DFT results

Be2SnSiPAs3 (space group P1) by r2SCAN -> formation energy -0.3 eV/atom
CsCl-type CsBr, (110) plane strained biaxially by -2.4% by HSE06 -> density 4.396 g/cm³, mean distance to the nearest neighbour 3.685 Å, shortest distance from Cs to its first shell of neighbours 3.685 Å, longest distance from Cs to its first shell of neighbours 3.792 Å, strain normal to the (110) plane 1.802 %; vs lab value: unstrained CsBr (CsCl structure, Pm-3m): density 4.45 g/cm³ (293 K, X-ray)
ilmenite-type SnZnO3 (space group R-3, no. 148), -0.5% [0001] uniaxial strain by PBE0@PBE -> calculated smallest direct gap 4.166 eV; vs lab value: unstrained SnZnO3 (R-3): band gap 3.7 eV (powder, optical absorption)
PtRu5CoW5 (space group Imm2, no. 44) by HSE06 -> calculated band gap 0.0 eV
epsilon-FeSi (space group P2_13, no. 198) by LDA -> volume 10 Å³/atom
CsCl-type RuTi, +0.75% [111] uniaxial strain by r2SCAN -> density of states within about 0.2 eV of the Fermi level 0.222 states/eV per atom, mean Fermi velocity 7.426 10⁵ m/s, energy relative to the unstrained cell 0.528 meV/atom, uniaxial stress, positive in tension 1.793 GPa
NbW8 (space group I4/mmm), +3% biaxial strain in the (001) plane, other dimensions held by r2SCAN -> density of states within about 0.2 eV of the Fermi level 0.373 states/eV per atom, energy relative to the unstrained cell 58.92 meV/atom, mean in-plane stress, positive in tension 18.44 GPa
GaSb2Se (space group R3m, no. 160) by PBEsol -> density 6.410 g/cm³, mean distance to the nearest neighbour 2.735 Å, lattice constant a 3.977 Å, lattice constant c 22.25 Å, shortest distance from Ga to another atom 2.598 Å
C30H36Br2N2O4 (space group P-1, no. 2) by SevenNet-0+D3(BJ) (machine-learned potential) -> formation energy -0.3 eV/atom
CoMoSi4 (space group R-3m, no. 166) by MACE-MPA-0 (machine-learned potential) (remark: without LO-TO splitting) -> highest zone-center phonon frequency 391 cm-1
gamma-Ni3Mo by r2SCAN -> density of states within about 0.2 eV of the Fermi level 0.728 states/eV per atom
GaCo3Ge2 (space group P6/mmm, no. 191) by LDA (VWN) -> net magnetic moment 0.1 μB/atom
Lu4AsTe3 (space group Cmmm, no. 65), constrained to the Sc4AsTe3 lattice by r2SCAN -> mean distance to the nearest neighbour 2.811 Å, mean distance from the Lu site to its 6 nearest neighbours 2.906 Å
Lu2SSe2 (space group C2/m, no. 12), Immm atomic arrangement by r2SCAN -> volume 26 Å³/atom
PdFe5Co2 (space group Imm2, no. 44) by SevenNet-0 (machine-learned potential) -> volume 12 Å³/atom
BaTeBr6 (space group C2/m) by AM05 -> mean electron effective mass 0.27 m_e
UNaO3 (space group Pm-3m, no. 221) by SevenNet-l3i5 (machine-learned potential) (remark: without LO-TO splitting) -> highest zone-center phonon frequency 428 cm-1
ordered In0.2Ga0.8N (space group Cm, no. 8) by SCAN0 -> calculated smallest direct gap 3.074 eV; vs lab value: In0.2Ga0.8N (alloy, P63mc): band gap 2.4 eV (film, 298 K, n-type, corrected for Fermi energy using interpolated electron mass, resonant Raman scattering)
Zn6Mg2SeSTe6 (space group Cm, no. 8), constrained to the Cd2Zn6SeSTe6 lattice by PBEsol -> hole mass (harmonic mean over directions) 0.230 m_e
InZnAuSe3 (space group Cm, no. 8), constrained to the AgZnInSe3 lattice by PBEsol0 -> calculated band gap 0.6 eV
BaNiC2O6 (space group R-3m) by MACE-MPA-0 (machine-learned potential) (remark: not the ground state) -> shear modulus (Hill average) 32.66 GPa, Young's modulus (Hill average) 85.63 GPa, elastic constant C11 179.0 GPa, elastic constant C12 68.84 GPa, elastic constant C13 40.58 GPa, elastic constant C33 83.17 GPa
AcLaTl2Te3Se (space group P1) by PET-OMat-S (machine-learned potential) -> formation energy -1.2 eV/atom
V7Ta (space group I4/mmm, no. 139), external pressure of 8 GPa by HISS -> density of states within about 0.2 eV of the Fermi level 1.091 states/eV per atom
AgScSe2 (space group C2/m, no. 12) by optB86b-vdW -> mean electron effective mass 0.83 m_e
Be2Si2P3As (space group C2, no. 5) by HSE06 -> calculated band gap 1.7 eV
Al6PAs2Sb3 (space group Cm) by r2SCAN -> hole mass (harmonic mean over directions) 0.254 m_e
In4Ga3AlAs8 (space group P-4m2) by PBEsol -> volume 25 Å³/atom
FePt (space group Pm-3m) by SCAN+rVV10 (remark: not the ground state) -> calculated band gap 0.0 eV; vs lab value: FePt (P4/mmm): band gap 0 eV (metallic, no gap)
Rh4Zn3Sn (space group I4/mmm) by r2SCAN+rVV10 -> formation energy -0.5 eV/atom
In5ScB2N8 (space group P3m1, no. 156) by r2SCAN -> mean electron effective mass 0.12 m_e
Co2Rh2Y4BC (space group I4/mmm, no. 139) by HSE06 -> net magnetic moment 0.3 μB/atom
Al3GaTlO8 (space group Cm, no. 8) by MACE-MPA-0 (machine-learned potential) -> formation energy -2.3 eV/atom